* PdPtNi4B2 (space group Amm2): GGA-PBEsol calculated Eg 0.00 eV
* YBO2Se (space group Cmc21), (100) surface, 5.6 Å film: LDA calculated Eg 2.89 eV; vs experimental value: bulk YBO2Se (Cmc21): band gap 3.45 eV (optical)
* SrThBr6 (space group Pmma), sheet, 1 layer: HISS calculated Eg 4.30 eV
* GdTe3 (space group Cmcm): r²SCAN+D3(BJ) calculated Eg 0.00 eV
* (100)-oriented Al4RhIr3 surface (space group I4/mmm), 6.3 Å film: HSE calculated Eg 0.00 eV
* (110)-oriented V2HfO6 surface (space group C2/m), 6.5 Å film: HISS calculated Eg 3.72 eV
* CuAl8 (space group I4/mmm), (110) surface, 11.9 Å film: GGA-PBEsol calculated Eg 0.00 eV
* Zr2CoGe2 (space group C2/m), (010) surface, 3.9 Å film: r²SCAN+rVV10 calculated Eg 0.00 eV
* Sr2Pt2Al3 (space group C2/m), (001) surface, 12.9 Å film: HSE calculated Eg 0.00 eV
* (010)-oriented CuScSrTe3 surface (space group P2_1/m), 4.2 Å film: r²SCAN calculated Eg 2.04 eV
* ScInSe2 (space group R3m), (11-20) surface, 5.7 Å film: r²SCAN+SOC calculated Eg 1.20 eV
* (010)-oriented CaSr2P4 surface (space group Fdd2), 8.6 Å film: LDA calculated Eg 0.97 eV
* Mg5NbO6 (space group C2/m): OFR2 calculated Eg 0.00 eV
* BiFeBa2O6 (space group Fm-3m): r²SCAN+rVV10 (remark: not the ground state) calculated Eg 0.00 eV
* Hf4CN3 (space group P-3m1): HSE calculated Eg 0.00 eV
* (010)-oriented Nb6Ti2Zr surface (space group C2/m), 9.2 Å film: HSE12s calculated Eg 0.00 eV
* GaCsCl3 (space group P-1): HSE calculated Eg 5.01 eV
* SrCoRuGe2 (space group I-4m2), (100) surface, 8.2 Å film: HSE calculated Eg 0.36 eV
* Sc3Te4 (space group C2/m), (001) surface, 12.6 Å film: EV93 calculated Eg 0.00 eV
* (10-10)-oriented GaSiO3 surface (space group P-31m), 8.1 Å film: HSE calculated Eg 4.57 eV
* Pd3Te2Se2 (space group Cm): HISS calculated Eg 0.00 eV
* (010)-oriented Bi3SbTe2 surface (space group C2/c), 13.9 Å film: r²SCAN calculated Eg 0.00 eV
* Al3TiZr2 (space group P6_3/mmc): HSE calculated Eg 0.00 eV
* Y2In4O9 (space group Cm): HSE calculated Eg 3.05 eV